Computed values

trigonal Mg3 S4 Se2 Sn3 (P3m1) | LDA | DOS within ~0.4 eV of EF: 0.120 states/eV per atom
cubic intermetallic MnGa4 (Im-3m) | HSE06 | DOS within ~0.4 eV of EF: 0.233 states/eV per atom | maximum local spin moment: 2.998 μB; vs observed: ordered moment = 0.8 μB (for Mn, at 1.5 K, by neutron powder diffraction, on a polycrystal)
rhombohedral Ca2P (calcium phosphide) (R-3m) | HSE06+D3(BJ) | DOS within ~0.4 eV of EF: 0.424 states/eV per atom | highest zone-center phonon frequency of the computed cell: 302.9 cm⁻¹
cubic Mg4AgPt3Sb4 (magnesium silver platinum antimonide) (P-43m) | HSE06 (remark: doubtful) | DOS within ~0.4 eV of EF: 0.315 states/eV per atom
NaFe2BiO6 (R3) | revTPSS | DOS within ~0.4 eV of EF: 0.312 states/eV per atom | spin polarisation near the Fermi level: -17.00 % | maximum local spin moment: 3.287 μB
Pd2Au7 (P-31m) | PBEsol | DOS within ~0.4 eV of EF: 0.383 states/eV per atom
PdPt2Cu (P4/mmm) | HISS (remark: doubtful) | DOS within ~0.4 eV of EF: 0.561 states/eV per atom | energy of mixing ΔE_mix (reference states: Pd3Cu and Pt3Cu, both in space group Pm-3m): 17.51 meV atom⁻¹
Y2IrAuC (P4/mmm) | vdW-DF-cx | DOS within ~0.4 eV of EF: 0.368 states/eV per atom
Sn5GeSi3C3 (Cm), +2% biaxial strain in the (010) plane | PBEsol+D3(BJ) | DOS within ~0.4 eV of EF: 0.137 states/eV per atom
orthorhombic intermetallic Nb3Ru6InGa2 (Immm) | PBEsol | DOS within ~0.4 eV of EF: 0.163 states/eV per atom | GH: 113.3 GPa | aggregate Young's modulus Y (VRH): 294.9 GPa | highest zone-center phonon frequency of the computed cell: 245.8 cm⁻¹ | energy of mixing ΔE_mix (reference states: NbRu2Ga and NbRu2In, both in space group Fm-3m): 8.275 meV atom⁻¹ | Hill-averaged Poisson ratio: 0.301
monoclinic Ca4AlCo3O10 (calcium aluminum cobalt oxide) (Cm) | HSE06 | DOS within ~0.4 eV of EF: 0.055 states/eV per atom | spin polarisation near the Fermi level: 65.86 % | maximum local spin moment: 2.959 μB
rhombohedral Ca1 Ge1 In4 Se8 (R3m), on the lattice of CaGeIn4S8 | AM05 (remark: doubtful: a control may not isolate what it is meant to, or may not be quite as described) | DOS within ~0.4 eV of EF: 0.157 states/eV per atom
WCo3AlCu (I4/mmm) | HSE12s (remark: doubtful: the cell isn't fully relaxed) | DOS within ~0.4 eV of EF: 0.309 states/eV per atom | spin polarisation near the Fermi level: -1.66 % | maximum local spin moment: 1.988 μB
tetragonal intermetallic CoNiHg2 (P4/mmm) | r2SCAN | DOS within ~0.4 eV of EF: 0.569 states/eV per atom | spin polarisation near the Fermi level: -18.64 % | highest zone-center phonon frequency of the computed cell: 196.3 cm⁻¹ | maximum local spin moment: 1.920 μB
MnBi2O6 (P-31m) | PBEsol (remark: not the ground state) | DOS within ~0.4 eV of EF: 0.431 states/eV per atom | spin polarisation near the Fermi level: 20.07 % | GH: 57.47 GPa | aggregate Young's modulus Y (VRH): 154.0 GPa | C11: 250.6 GPa | C12: 157.9 GPa
cubic intermetallic NbW3 (Pm-3n) | PBEsol | DOS within ~0.4 eV of EF: 0.709 states/eV per atom | highest zone-center phonon frequency of the computed cell: 251.6 cm⁻¹ | mixing enthalpy (reference states: W and Nb, both in space group Pm-3n): 71.67 meV atom⁻¹